crystal  space group  case  functional  atomic volume [Å³/atom]  measured
trigonal Ta₃V₂CN₄  P3m1  -  DFT-r2SCAN  10  -
Mg2Cu3As  R-3m  -  DFT-HSE06  15  -
YScBi2O8  P2  -  MACE-MPA-0 (machine-learned potential)  14  -
monoclinic Ag₂AlInO₄  C2/m  -  DFT (LDA)  12  -
WC-type zirconium monosulfide  -  biaxially strained by -2% in the (10-10) plane  DFT-r2SCAN  17  unstrained ZrS (P4/nmm): volume 19.88 Å³/atom (diffraction)
TiClI3  P63mc  at 6 GPa  r2SCAN+D3(BJ)  31  -
tetragonal Bi₂O₃ (bismuth trioxide)  P-42₁c  -  DFT-r2SCAN  17  volume 16.88 Å³/atom (diffraction)
orthorhombic RuSi (ruthenium monosilicide)  Pnma  -  DFT-r2SCAN  13  -
monoclinic Y₄O₄I₃Br  Cm  -  r2SCAN+D3(BJ)  23  -
hexagonal MgZr₆Sn  P-6m2  -  PET-OMAD-S (machine-learned potential)  22  -
tetragonal Sc₂S  I4/mmm  -  r2SCAN+SOC  18  -
orthorhombic PdSnIn₂  Cmmm  -  DFT-r2SCAN  25  -
hexagonal Ca₃SeC₃  P-6m2  biaxially strained by +2% in the (0001) plane  PET-MAD-S 1.6+D3(BJ) (machine-learned potential)  19  -
trigonal RbYS₂  P-3m1  -  PET-OMAD-S (machine-learned potential)  27  RbYS2 (R-3m): volume 26.95 Å³/atom (302 K, diffraction)
monoclinic Ca₃VO₄  P2/c  -  HISS  13  -
tetragonal Fr₂MnI₂Cl₄  I4/mmm  biaxially strained by -1% in the (001) plane  HSEsol  34  -